DFT results

[DFT-r2SCAN] spinel zinc gallate [Fd3̄m, No. 227], uniaxial strain ∥ [111]: -1.5% (remark: without LO-TO splitting): highest phonon wavenumber at q = 0 (without LO–TO splitting) = 716 cm^-1 [expt.: unstrained ZnGa2O4 (Fd-3m): highest zone-centre phonon = 706 cm⁻¹ (powder, Raman)]
[DFT-r2SCAN] HfSe₂ (hafnium diselenide) [I4̄2d, No. 122] (remark: without LO-TO splitting): highest phonon wavenumber at q = 0 (without LO–TO splitting) = 241 cm^-1